Simulation summary

Within PBEsol, BaTiO3 in P63/mmc is found to have a mean atomic volume of 14.4 A^3/atom. In the lab, BaTiO3 (R3m) shows a volume of 12.83 Å³/atom (diffraction).